Calculated properties

With HSE06@PBE, we obtain for WMoO6 (space group P21) a calculated direct band gap of 2.867 eV. With HSE06@PBE, we obtain for 1T-HfSe2 (space group P-3m1) (-1.6% uniaxial strain along [11-20]) a calculated direct band gap of 2.013 eV. When unstrained HfSe2 (1T, P-3m1) is measured, the smallest direct gap is 2.02 eV (reflectivity). With PBE+D3(BJ), we obtain for cristobalite-type boron arsenate ((001) in-plane biaxial strain of -1.5%) an E_strained − E_unstrained of 0.986 meV/atom and an avg. in-plane stress (+ = tension) of -0.912 GPa. With PET-MAD-S 1.6 (machine-learned potential), we obtain for nickel disilicide (space group Fm-3m) (remark: without LO-TO splitting) a highest phonon wavenumber at q = 0 (without LO–TO splitting) of 329 1/cm. With GFN1-xTB (tight binding), we obtain for InGaN2 (space group P3m1) (+2% biaxial strain in the (0001) plane, other dimensions held) a lowest ω_opt(Γ) (< 0 if imaginary) of 79.78 1/cm. Calculations on ZrNi2 (space group Fd-3m) with PBE yield an average volume per atom of 14.1 Å³ per atom. Measurements on it find a volume of 13.78 Å³/atom (diffraction). With PBE, we obtain for Ba2TiSnO6 (space group P4/mmm) (on the lattice of Sr2TiSnO6) an elastic stiffness coefficient c33 of 349.1 GPa and an elastic stiffness coefficient c44 of 115.6 GPa. With SevenNet-0 (machine-learned potential), we obtain for WTiO4 (space group Cmmm) (-1.5% biaxial strain in the (100) plane) (remark: doubtful: it relaxed to a cell whose proportions differ from the given one's by over 8%) an E_strained − E_unstrained of 7.999 meV/atom and an avg. in-plane stress (+ = tension) of -7.399 GPa. Calculations on In3Sr (space group P63/mmc) with PET-MAD-S 1.6 (machine-learned potential) yield an average volume per atom of 28.8 Å³ per atom. Calculations on Hf2ZrTiO8 (space group Pm) (+4.5% biaxial strain in the (010) plane) with PBEsol yield an average volume per atom of 11.7 Å³ per atom. Calculations on RbNaH2O2 (space group Pm) (+1% biaxial strain in the (001) plane) with GW (G₀W₀@PBE) yield a calculated direct band gap of 5.236 eV. With PET-MAD-S 1.6+D3(BJ) (machine-learned potential), we obtain for NaAuSe (space group P4/nmm) a lowest ω_opt(Γ) (< 0 if imaginary) of -64.02 1/cm. Calculations on Ta3NbO10 (space group Pmm2) with PBE yield a cell length a of 3.857 angstrom, a b of 7.418 angstrom, a c-axis lattice parameter of 6.234 angstrom, a ρ_calc of 7.408 g/cc and a mean NN distance of 1.938 angstrom. With PBE+D3, we obtain for Al5NP4 (space group Imm2) (uniaxial [010] strain of -1.6%) a calculated band gap Eg of 0.60 eV. With PBE+D3(BJ), we obtain for InN (space group P-6m2) (started as WC type) an average volume per atom of 13.2 Å³ per atom. Experiment gives InN (P63mc) a volume of 15.39 Å³/atom (diffraction). With rev-vdW-DF2, we obtain for NbMo (space group R-3m) a calculated band gap Eg of 0.00 eV. With PBEsol, we obtain for chalcopyrite CuInSe2 (space group I-42d) a cell length a of 5.767 angstrom, a c-axis lattice parameter of 11.61 angstrom, a ρ_calc of 5.785 g/cc, a mean NN distance of 2.452 angstrom, a shortest Se nearest-neighbour distance of 2.396 angstrom and a first-shell Se bond distance (max.) of 2.619 angstrom. When it is measured, a = 5.785, c = 11.57 Å (chalcopyrite, 298 K) and the density is 5.75 g/cm³. Calculations on GaAl2PAs2 (space group P3m1) ((0001) in-plane biaxial strain of +1%) with PBE0@PBE yield a calculated band gap Eg of 2.67 eV. Calculations on Sr2HfSnO6 (space group P4/m) with HSE06@PBE yield a calculated band gap Eg of 5.36 eV. Calculations on Al4C2Ge (space group R3m) (4 GPa) with LDA yield a D(E) averaged from about 0.2 eV below to about 0.2 eV above EF of 0.361 states/eV per atom. Calculations on LiLaZn4Ge4 (space group P4mm) with PBE (remark: doubtful: it includes the strain energy of another functional's geometry) yield a ΔEf of -0.26 eV atom⁻¹. Calculations on GeSi4C5 (space group I-4m2) ((001) in-plane biaxial strain of +0.8%) with LDA yield an E_strained − E_unstrained of 1.743 meV/atom and an avg. in-plane stress (+ = tension) of 3.368 GPa. With LDA, we obtain for Pt3In7 (space group Im-3m) a ΔEf of -0.46 eV atom⁻¹. Calculations on Hf3SnO8 (space group P-4m2) with LDA yield an average volume per atom of 10.8 Å³ per atom.